First-principles data

ZnSnSi2O7 [C2] by mBJ => CBM effective mass 0.49 m_0
NaH2N [I-4], at 2 GPa by DFT (r2SCAN) => cell length a 5.665 Å, lattice parameter c 10.88 Å, ρ_calc 1.484 g/cc, average distance from each atom to its closest neighbor 1.365 Å, avg. 1NN shell distance (Na site) 2.568 Å; vs experiment: NaH2N (Fddd) at ambient pressure: density = 1.39 g/cm³ (298 K)
Pt2GeSi [Pmn2_1], +1.5% biaxial strain in the (010) plane, other dimensions held by PET-MAD-S 1.6 (machine-learned potential) => elastic strain energy 7.160 meV per atom, average in-plane stress (tensile positive) 4.708 GPa
Ga2NP [P3m1], on the lattice of Al2NP by DFT-LDA (remark: without LO-TO splitting) => highest-frequency Γ mode without LO–TO splitting 601 cm⁻¹
ZnMnTe2 [Pmmm], +0.75% biaxial strain in the (010) plane by revTPSS => magnetization M 0.00 Bohr magnetons per atom
Li2HfWO6 [R3], -4.5% uniaxial strain along [0001] by PW91 (remark: doubtful) => CBM effective mass 1.17 m_0
NiMn [Amm2] by DFT (PBE) => magnetization M 0.00 Bohr magnetons per atom
LiMgP [P4/nmm] by PBE+D3(BJ) => formation enthalpy -0.77 eV/atom
NaBiO2 [C2/c], +0.75% uniaxial strain along [001] by MACE-MPA-0 (machine-learned potential) => volume per atom 16.0 A^3/atom; vs experiment: unstrained NaBiO2 (C2/c): volume = 15.60 Å³/atom (diffraction)
Pd5CoSi2Ge [Pm] by DFT (PBE) => density of states within about 0.2 eV of the Fermi energy 0.458 states/eV per atom
InNbO2S2 [P2_1] by DFT (PBEsol) => harmonic average of the effective mass of holes over crystal directions 1.511 m_0, G_VRH 37.83 GPa, VRH Young's modulus 96.57 GPa, Poisson's ratio (Hill) 0.276, polycrystalline longitudinal sound velocity 4.787 km s⁻¹
WMoS2Se2, two-dimensional structure by DFT (PBE) => CBM depth below vacuum 3.86 eV
tetragonal perovskite PbTiO3, +0.75% uniaxial strain along [110] by PET-OMat-S+D3(BJ) (machine-learned potential) (remark: doubtful: it relaxed to a cell whose proportions differ from the given one's by over 8%) => elastic strain energy 0.211 meV per atom, σ_uniaxial (tensile > 0) 0.901 GPa
AlN, two-dimensional structure by DFT (PBEsol) => lowest zone-centre optic mode frequency (negative when imaginary) 413.3 cm⁻¹
HfV3Si4 [Pm] by rev-vdW-DF2 => formation enthalpy -0.44 eV/atom
GeSi5N8 [Pm], -1.2% biaxial strain in the (001) plane by DFT (PBE) => theoretical E_g 4.05 eV
RuFe [Pm-3m] by DFT (PBE) (remark: doubtful) => polycrystalline transverse sound velocity 3.092 km s⁻¹, Debye temperature Θ_D from the average sound velocity 438.4 K
TlNbSn2 [P63mc], on the lattice of TlNbGe2 by DFT (PBE) => average distance from each atom to its closest neighbor 2.829 Å, avg. 1NN shell distance (Sn site) 2.876 Å
NbPtSe2Te2 [P2/m] by PBE+D3(BJ) => formation enthalpy -0.33 eV/atom
Sc2AlN3 [P-3m1] by hybrid DFT (HSE06) => theoretical minimum direct band gap 3.091 eV
LaZn2AlAs [P4/nmm] by PET-OMat-S (machine-learned potential) => G_VRH 22.45 GPa, VRH Young's modulus 60.61 GPa, second-order elastic constant C11 96.42 GPa, second-order elastic constant C12 49.25 GPa, second-order elastic constant C13 52.38 GPa, second-order elastic constant C33 106.5 GPa
Cu4SiP10 [R3m] by DFT (PBEsol) => volume per atom 16.3 A^3/atom
Mg2CdZnO4 [P4/mmm], +3% biaxial strain in the (001) plane, other dimensions held by DFT (PBEsol) => lowest zone-centre optic mode frequency (negative when imaginary) -30.49 cm⁻¹
rocksalt GeS [Fm-3m] by LDA+SOC (remark: doubtful: the gap is so narrow that the bands may be crossed or inverted) => theoretical minimum direct band gap 0.093 eV; vs experiment: GeS (Pnma): smallest direct gap = 1.59 eV (single crystal, 295 K, photoreflectance)